How well do first-principles methods describe K3Ge2Nb3O13 (P-62m)?

### Density
| source | value | notes |
|---|---|---|
| DFT (r2SCAN) | 4.3 g/cm³ | calculated |
| measured | 4.19 g/cm³ | hexagonal, powder |

### Volume
| source | value | notes |
|---|---|---|
| DFT (r2SCAN) | 13.77 Å³/atom | calculated |
| measured | 14.14 Å³/atom | diffraction |